First-principles data

BEEF-vdW predicts that orthorhombic Ni2AlIn (space group Pmma) (shear strain of +1.2% between the [010] and [100] directions) has a theoretical band gap of 0.00 eV.
optB88-vdW predicts that rhombohedral InAlO3 (space group R3c) (-1% (0001) biaxial strain) has an electron effective mass of 0.31 m_e.
HSE06 hybrid DFT gives orthorhombic W2Nb3Ni (space group Pmmm) (fixed W2Mo3Ni cell) a theoretical band gap of 0.00 eV.
MACE-MPA-0 (machine-learned potential) predicts that rhombohedral Au2In2SnSb (space group R3m) (remark: without LO-TO splitting) has a highest zone-center phonon of 117 cm-1.
evGW@r²SCAN gives cotunnite-type PbBr2 (space group Pnma) a theoretical band gap of 4.61 eV. In the lab, it shows a band gap of 4.23 eV (from exciton spectrum).
r2SCAN meta-GGA gives Na2FeC5N6H4O3 (space group Pnnm) (-2% biaxial strain in the (001) plane) (remark: doubtful) a hole mass (harmonic mean over directions) of 5.658 m_e.
HSE06 hybrid DFT gives cubic SrSiO3 (space group Pm-3m) (-1% (001) biaxial strain) a density of 5.636 g/cm³, a mean distance to the nearest neighbour of 1.965 Å, a shortest distance from Si to its first shell of neighbours of 1.808 Å, a longest distance from Si to its first shell of neighbours of 1.844 Å and a strain normal to the (001) plane of 0.972 %. Experimentally, unstrained SrSiO3 (hexagonal SrSiO3) has a density of 3.65 g/cm³ (single crystal).
DFT (PBEsol) predicts that hexagonal MoN (space group P63/mmc) (-0.5% (11-20) biaxial strain) has a theoretical band gap of 0.00 eV. Experimentally, unstrained MoN (hexagonal, ordered, P63mc) has a band gap of 0 eV (a metal, no gap).
r²SCAN+D3(BJ) gives monoclinic C7H6N2 (space group P21) an electron effective mass of 2.79 m_e.
PET-OMat-S (machine-learned potential) predicts that tetragonal CoFeAs (space group P4/nmm) has a shear modulus (Hill average) of 36.54 GPa, a Young's modulus (Hill average) of 100.2 GPa, an elastic constant C11 of 191.4 GPa, an elastic constant C12 of 71.26 GPa, an elastic constant C13 of 89.15 GPa and an elastic constant C33 of 318.7 GPa.
r²SCAN+rVV10 predicts that orthorhombic Cs4Ag2PBi (space group Amm2) has a hole mass (harmonic mean over directions) of 1.186 m_e and a median energy of the optical transitions of 3.360 eV.
vdW-DF predicts that monoclinic C16H28AgN2O2 (space group C2/c) (remark: doubtful: it includes the strain energy of another functional's geometry) has a formation energy of -0.16 eV/atom.
HSE06+D3(BJ) gives C7H5Br2NO2 (space group P-1) (+3% uniaxial strain along [001], other dimensions held) a theoretical band gap of 3.78 eV.
r2SCAN meta-GGA gives monoclinic Y6ScGaN8 (space group P2/m) (remark: doubtful) an electron effective mass of 0.25 m_e.
HSE06 hybrid DFT predicts that trigonal Tm2O2Se (space group P-3m1) has a volume of 16.7 Å³/atom.
DFT (PBEsol) gives Sc6NiPt3Cu6 (space group P-6) (at 1.5 GPa) a volume of 16.2 Å³/atom.
DFT (PBEsol) gives orthorhombic InGaPSb (space group P2221) (+2% (001) biaxial strain) an energy relative to the unstrained cell of 5.388 meV/atom and a mean in-plane stress, positive in tension of 1.613 GPa.
r2SCAN meta-GGA predicts that WO3 (space group P6/mmm) has a volume of 10.6 Å³/atom. Measurements on WO3 (P21/c) find a volume of 13.24 Å³/atom (diffraction).
DFT (PBEsol) predicts that cubic Be6CdHgSe8 (space group F-43m) has a hole mass (harmonic mean over directions) of 0.365 m_e, a shear modulus (Hill average) of 33.97 GPa, a Young's modulus (Hill average) of 87.91 GPa, an elastic constant C11 of 104.6 GPa and an elastic constant C12 of 54.29 GPa.
DFT (PBEsol) gives rhombohedral Ag3NO3Se (space group R3c) a bulk modulus of 52 GPa.
PBEsol+SOC gives rhombohedral Sc3Ag3VSe8 (space group R-3m) a density of states within about 0.4 eV of the Fermi level of 0.376 states/eV per atom, a largest spin moment on one atom of 1.377 μB and a largest orbital moment on one atom, in size of 0.045 μB.
r2SCAN meta-GGA gives antifluorite K2ReCl6 (space group Fm-3m) (uniaxially strained by +3% along [001], zero transverse strain) (remark: not the ground state) a magnetic moment of 0.33 μB/atom.
SOGGA11-X gives YbBr2 (space group Pnnm) (remark: 4f levels left out) a theoretical band gap of 7.42 eV.
r2SCAN meta-GGA predicts that SnZrTi2O8 (space group P422) (remark: doubtful) has a hole mass (harmonic mean over directions) of 2.060 m_e.
HSE06 hybrid DFT gives tetragonal Zn5In2S8 (space group I-4m2) (uniaxially strained by -0.8% along [110]) a lattice constant a of 7.709 Å, a lattice constant c of 11.04 Å, a density of 4.115 g/cm³, a mean distance to the nearest neighbour of 2.344 Å, a shortest distance from S to its first shell of neighbours of 2.311 Å and a longest distance from S to its first shell of neighbours of 2.509 Å.
PET-OMat-S (machine-learned potential) gives orthorhombic CuTa2O6 (space group Cmmm) a volume of 11.8 Å³/atom.
rev-vdW-DF2 predicts that orthorhombic VTiTaSi3 (space group Imm2) has a density of states within about 0.2 eV of the Fermi level of 0.719 states/eV per atom.
DFT (PBEsol) predicts that Ga2Al5P7 (space group R3m) has a formation energy of -0.52 eV/atom.
OFR2 predicts that trigonal La2N3 (space group P-3m1) has a density of states within about 0.2 eV of the Fermi level of 1.387 states/eV per atom.
HISS predicts that tetragonal Sc2Co4SnGe (space group P4/nmm) (fixed Sc2Ir4SnGe cell) has a theoretical band gap of 0.00 eV.
SOGGA predicts that monoclinic NaAuTe2 (space group C2/m) (+1% (001) biaxial strain) has a volume of 31.1 Å³/atom.
HSE06 hybrid DFT predicts that B2 CoGa (space group Pm-3m) (+1.5% (111) biaxial strain) has a volume of 11.7 Å³/atom. Measurements on unstrained CoGa (Pm-3m) find a volume of 11.98 Å³/atom (diffraction).